compound	space group	system	experiment	theory	remark	result
IrGa	P63/mmc	-	IrGa (Pm-3m): formation enthalpy = -0.449 eV per atom (give or take 0.019, by direct synthesis calorimetry)	r2SCAN+rVV10	-	formation energy -0.22 eV per atom
UCuP2	I4/mmm	+3% biaxial strain in the (001) plane	-	r2SCAN	-	calculated band gap 0.00 eV
InBiCl6	R-3	-	-	PBEsol	-	electron effective mass 0.98 electron masses
PdCo2Si2	P4/mbm	-	-	WC	doubtful: it includes the strain energy of another functional's geometry	formation energy -0.58 eV per atom